Simulation summary

- NiPdS2 (P-4m2): DFT (r2SCAN) shear modulus 22.5 GPa, Young's modulus 63.2 GPa, Poisson ratio 0.41, density 5.55 g/cm³, hydrostatic bulk modulus 106 GPa, universal anisotropy index 6.1
- nickel rhodium silicide (Ni₃RhSi₄) (Pm): DFT (r2SCAN) shear modulus 84.8 GPa, Young's modulus 221 GPa, Poisson ratio 0.30, density 6.52 g/cm³, hydrostatic bulk modulus 188 GPa, universal anisotropy index 2.7
- cesium potassium cadmium fluoride (Cs₃KCd₂F₉) (P3̄m1): DFT (r2SCAN) shear modulus 19.0 GPa, Young's modulus 49.8 GPa, Poisson ratio 0.31, density 4.81 g/cm³, hydrostatic bulk modulus 43.9 GPa, universal anisotropy index 0.43
- Sr5PdP (P21/m): r2SCAN+rVV10 shear modulus 10.2 GPa, Young's modulus 25.5 GPa, Poisson ratio 0.26, density 3.43 g/cm³, hydrostatic bulk modulus 16.5 GPa, universal anisotropy index 1.1
- barium lanthanum rhodium oxide (Ba₂LaRhO₆) (Fm3̄m): DFT (r2SCAN) shear modulus 48.3 GPa, Young's modulus 129 GPa, Poisson ratio 0.34, density 6.50 g/cm³, hydrostatic bulk modulus 133 GPa, universal anisotropy index 1.8
- Hf-Ta-W compound HfTaW (Imma): DFT (r2SCAN) shear modulus 65.1 GPa, Young's modulus 176 GPa, Poisson ratio 0.35, density 15.9 g/cm³, hydrostatic bulk modulus 195 GPa, universal anisotropy index 0.13
- Ba2MnF6 (I4/mmm): r2SCAN+U shear modulus 25.1 GPa, Young's modulus 66.2 GPa, Poisson ratio 0.32, density 5.18 g/cm³, hydrostatic bulk modulus 58.3 GPa, universal anisotropy index 1.1
- Y₄CBiSb (Cmcm): r2SCAN+rVV10 shear modulus 33.1 GPa, Young's modulus 86.0 GPa, Poisson ratio 0.30, density 6.41 g/cm³, hydrostatic bulk modulus 70.7 GPa, universal anisotropy index 1.4
- niobium vanadium sulfide (NbV₂S) (Cmcm): DFT (r2SCAN) shear modulus 99.5 GPa, Young's modulus 258 GPa, Poisson ratio 0.30, density 6.89 g/cm³, hydrostatic bulk modulus 214 GPa, universal anisotropy index 0.11
- Li₅NAt₂ (Immm): DFT (r2SCAN) shear modulus 12.5 GPa, Young's modulus 31.7 GPa, Poisson ratio 0.27, density 4.46 g/cm³, hydrostatic bulk modulus 22.3 GPa, universal anisotropy index 1.2
- A-type Eu₂O₃: DFT (r2SCAN) shear modulus 54.5 GPa, Young's modulus 144 GPa, Poisson ratio 0.32, density 8.15 g/cm³, hydrostatic bulk modulus 125 GPa, universal anisotropy index 2.1 [lab value: Eu2O3 (C2/m): shear modulus = 58.4 GPa (polycrystal, sonic resonance), Young's modulus = 147.7 GPa (polycrystal, sonic resonance), Poisson's ratio = 0.26 (polycrystal, 94% dense, sonic resonance); Eu2O3 (body-centred cubic, Ia-3): density = 7.42 g/cm³; Eu2O3 (cubic C-type, Ia-3): bulk modulus = 142 GPa (powder, high-pressure synchrotron XRD)]
- VYSe₂S₂ (P1̄): r2SCAN+rVV10 shear modulus 10.6 GPa, Young's modulus 27.3 GPa, Poisson ratio 0.28, density 3.91 g/cm³, hydrostatic bulk modulus 19.3 GPa, universal anisotropy index 2.0